Computed values

compound, space group, case, functional, result, lab value
tetragonal ordered Cd0.5Zn0.5S, P-4m2, -, DFT-LDA, density 4.761 g/cc; nearest-neighbor distance averaged over all atoms 2.354 angstrom; lattice parameter a 3.884 angstrom; lattice parameter c 5.594 angstrom; average distance from the Zn site to its 4 nearest neighbors 2.311 angstrom, -
orthorhombic ordered CdS0.5Se0.5, Pmc2_1, -, r2SCAN meta-GGA, density 5.135 g/cc; nearest-neighbor distance averaged over all atoms 2.577 angstrom, -
Na2Nb4O11, C2/m, -, DFT (PBEsol), density 3.984 g/cc; nearest-neighbor distance averaged over all atoms 1.897 angstrom; lattice parameter a 16.03 angstrom; unit cell dimension b 3.772 angstrom; lattice parameter c 11.13 angstrom; interaxial angle β in the conventional cell 132.7 degrees, Na2Nb4O11 (C2/c): density 4.75 g/cm³ (directly measured density)
rhombohedral ordered Sn1.5Ge1.5P4, R-3m, -, DFT (PBE), density 4.392 g/cc; nearest-neighbor distance averaged over all atoms 2.484 angstrom; lattice parameter a 7.646 angstrom; lattice parameter c 18.41 angstrom; mean radius of the first coordination shell around the phosphorus site 2.566 angstrom, -
trigonal yttrium bromide (YBr), P-3m1, -, r2SCAN+D3(BJ), density 4.587 g/cc; nearest-neighbor distance averaged over all atoms 2.907 angstrom; lattice parameter a 3.759 angstrom; lattice parameter c 9.987 angstrom; average distance from the Br site to its 3 nearest neighbors 2.907 angstrom, -
rhombohedral Pb2Au3Sb3O8, R32, -, DFT (PBE), density 9.743 g/cc; nearest-neighbor distance averaged over all atoms 2.277 angstrom; lattice parameter a 8.932 angstrom; lattice parameter c 11.09 angstrom; average distance from the Pb site to its 8 nearest neighbors 2.754 angstrom, -
trigonal silver scandium aluminum oxide (Ag2ScAlO4), P-3m1, -, DFT (PBE), density 5.728 g/cc; nearest-neighbor distance averaged over all atoms 2.055 angstrom; lattice parameter a 3.074 angstrom; lattice parameter c 12.46 angstrom; average distance from the Ag site to its 2 nearest neighbors 2.109 angstrom, -
cubic Ta-Pd compound TaPd3, Pm-3m, -, DFT (PBEsol), density 13.83 g/cc; nearest-neighbor distance averaged over all atoms 2.769 angstrom; lattice parameter a 3.916 angstrom; average distance from the Pd site to its 12 nearest neighbors 2.769 angstrom, -
tetragonal lead oxide (PbO), P4_2/mmc, -, DFT (PBEsol), density 9.392 g/cc; nearest-neighbor distance averaged over all atoms 2.387 angstrom; lattice parameter a 3.468 angstrom; lattice parameter c 6.562 angstrom; average distance from the Pb site to its 4 nearest neighbors 2.387 angstrom, PbO (phase not stated): density 9.5 g/cm³ (293 K)
monoclinic magnesium indium aluminum oxide (Mg2InAl3O8), Cm, -, DFT (PBEsol), density 4.223 g/cc; nearest-neighbor distance averaged over all atoms 1.909 angstrom; lattice parameter a 16.77 angstrom; unit cell dimension b 3.176 angstrom; lattice parameter c 5.536 angstrom; interaxial angle β in the conventional cell 96.66 degrees, -
cubic ordered ZnS0.5Se0.5, F-43m, -, DFT (PBE), density 4.603 g/cc; nearest-neighbor distance averaged over all atoms 2.395 angstrom; lattice parameter a 11.18 angstrom, -
hexagonal Cd3B2Pb3C2, P-6m2, -, DFT (PBE), density 8.324 g/cc; nearest-neighbor distance averaged over all atoms 2.430 angstrom; lattice parameter a 3.973 angstrom; lattice parameter c 14.66 angstrom; mean radius of the first coordination shell around the lead site 2.501 angstrom, -
hexagonal NbSTe, P-6m2, -, PBE+D3(BJ), density 6.546 g/cc; nearest-neighbor distance averaged over all atoms 2.634 angstrom; lattice parameter a 3.387 angstrom; lattice parameter c 12.90 angstrom; average distance from the Nb site to its 6 nearest neighbors 2.634 angstrom, -
ZrN, P63/mmc, -, DFT (PBE), density 6.914 g/cc; nearest-neighbor distance averaged over all atoms 2.333 angstrom; lattice parameter a 3.202 angstrom; lattice parameter c 5.694 angstrom; average distance from the Zr site to its 6 nearest neighbors 2.333 angstrom, "ZrN (fcc, Fm-3m): density 7.09 g/cm³"
cubic Y2O3, -, -1% biaxial strain in the (001) plane, DFT (PBEsol), density 5.168 g/cc; nearest-neighbor distance averaged over all atoms 2.232 angstrom; shortest center-to-vertex distance in the Y coordination polyhedron 2.227 angstrom; distance from Y to its farthest first-shell neighbor 2.317 angstrom; strain perpendicular to the (001) plane 1.012 %, "unstrained Y2O3 (cubic, Ia-3): density 5.03 g/cm³ (theoretical density)"
Ag, Im-3m, -, DFT-LDA, density 11.09 g/cc; nearest-neighbor distance averaged over all atoms 2.758 angstrom; lattice parameter a 3.185 angstrom; average distance from the Ag site to its 8 nearest neighbors 2.758 angstrom, Ag (Fm-3m): density 10.5 g/cm³ (bulk)
Sn3Si5, P3m1, -, DFT (PBEsol), density 4.159 g/cc; nearest-neighbor distance averaged over all atoms 2.471 angstrom; lattice parameter a 4.076 angstrom; lattice parameter c 13.78 angstrom; average distance from the Sn site to its 4 nearest neighbors 2.641 angstrom, -
SiS2, P6222, -, DFT (PBEsol), density 1.960 g/cc; nearest-neighbor distance averaged over all atoms 2.144 angstrom; lattice parameter a 6.263 angstrom; lattice parameter c 6.899 angstrom; average distance from the S site to its 2 nearest neighbors 2.144 angstrom, "SiS2 (orthorhombic, Ibam): density 2.02 g/cm³"
rhombohedral ordered SnTe1.5S0.5, R-3m, -, r2SCAN meta-GGA, density 5.717 g/cc; nearest-neighbor distance averaged over all atoms 2.821 angstrom; lattice parameter a 7.963 angstrom; lattice parameter c 20.70 angstrom; average distance from the Te site to its 3 nearest neighbors 2.949 angstrom, -
Cr3O, P-31c, -, DFT (PBEsol), density 7.183 g/cc; nearest-neighbor distance averaged over all atoms 1.981 angstrom; lattice parameter a 4.541 angstrom; lattice parameter c 8.906 angstrom; average distance from the Cr site to its 2 nearest neighbors 1.989 angstrom, -
matlockite-type PbFBr, -, -, DFT (PBEsol), density 7.847 g/cc; nearest-neighbor distance averaged over all atoms 2.748 angstrom; lattice parameter a 4.146 angstrom; lattice parameter c 7.538 angstrom; average distance from the Pb site to its 4 nearest neighbors 2.539 angstrom, "a = 4.18, c = 7.59 Å"
L12 NiPt3, Pm-3m, -2.4% biaxial strain in the (110) plane, DFT (PBE), density 18.74 g/cc; nearest-neighbor distance averaged over all atoms 2.674 angstrom; shortest center-to-vertex distance in the Pt coordination polyhedron 2.674 angstrom; distance from Pt to its farthest first-shell neighbor 2.822 angstrom, -
rhombohedral ordered Ga0.6In0.4N, R-3m, -, DFT (PBEsol), density 7.916 g/cc; nearest-neighbor distance averaged over all atoms 2.184 angstrom; lattice parameter a 3.108 angstrom; lattice parameter c 38.27 angstrom; average distance from the Ga site to its 6 nearest neighbors 2.154 angstrom, -
GeZr2O6, C222, -, DFT (PBE), density 2.861 g/cc; nearest-neighbor distance averaged over all atoms 1.853 angstrom; lattice parameter a 6.083 angstrom; unit cell dimension b 10.19 angstrom; lattice parameter c 6.572 angstrom; average distance from the Zr site to its 4 nearest neighbors 1.954 angstrom, -
pyrite-type PtP2, Pa-3, -1.5% biaxial strain in the (001) plane, DFT (PBEsol), density 9.476 g/cc; nearest-neighbor distance averaged over all atoms 2.235 angstrom; shortest center-to-vertex distance in the P coordination polyhedron 2.172 angstrom; distance from P to its farthest first-shell neighbor 2.383 angstrom; strain perpendicular to the (001) plane 0.592 %, unstrained PtP2 (Pa-3): density 9.01 g/cm³
tetragonal V-Ag compound V4Ag5, I4/mmm, -, DFT (PBEsol), density 8.931 g/cc; nearest-neighbor distance averaged over all atoms 2.587 angstrom; lattice parameter a 9.497 angstrom; lattice parameter c 3.064 angstrom; mean radius of the first coordination shell around the silver site 2.908 angstrom, -
monoclinic cobalt platinum nickel silicide (CoPt2NiSi4), Pm, -, DFT (PBEsol), density 9.709 g/cc; nearest-neighbor distance averaged over all atoms 2.330 angstrom; lattice parameter a 5.293 angstrom; unit cell dimension b 3.452 angstrom; lattice parameter c 5.805 angstrom; interaxial angle β in the conventional cell 90.12 degrees, -
Ce3Tl, Pm-3m, +3% biaxial strain in the (001) plane, DFT (PBEsol), density 9.690 g/cc; nearest-neighbor distance averaged over all atoms 3.325 angstrom; shortest center-to-vertex distance in the Tl coordination polyhedron 3.325 angstrom; distance from Tl to its farthest first-shell neighbor 3.430 angstrom; strain perpendicular to the (001) plane -3.412 %, -
Sc2O3, C2/m, -, DFT (PBE), density 3.475 g/cc; nearest-neighbor distance averaged over all atoms 2.013 angstrom; lattice parameter a 13.15 angstrom; unit cell dimension b 3.282 angstrom; lattice parameter c 6.313 angstrom; interaxial angle β in the conventional cell 104.6 degrees, "Sc2O3 (cubic, Ia-3): density 3860 kg/m³"
rhombohedral lithium niobium bismuth sulfide (Li2NbBiS6), R-3, -, DFT (PBEsol), density 4.115 g/cc; nearest-neighbor distance averaged over all atoms 2.449 angstrom; lattice parameter a 6.302 angstrom; lattice parameter c 17.88 angstrom; average distance from the S site to its 3 nearest neighbors 2.513 angstrom, -
rhombohedral GeSb2Te4, R-3m, -, r2SCAN+rVV10, density 6.682 g/cc; nearest-neighbor distance averaged over all atoms 2.992 angstrom; lattice parameter a 4.269 angstrom; lattice parameter c 39.03 angstrom; shortest Ge nearest-neighbor distance 2.947 angstrom, "density 6.467 g/cm³ (stable, layered, calculated from lattice parameters), a = 4.25, c = 41 Å (trigonal)"
chalcopyrite CuAlTe2, -, -, DFT (PBE), density 5.102 g/cc; nearest-neighbor distance averaged over all atoms 2.619 angstrom; lattice parameter a 6.096 angstrom; lattice parameter c 12.11 angstrom; average distance from the Te site to its 4 nearest neighbors 2.634 angstrom, "density 5.5 g/cm³ (chalcopyrite), a = 5.976, c = 11.8 Å (chalcopyrite, 298 K)"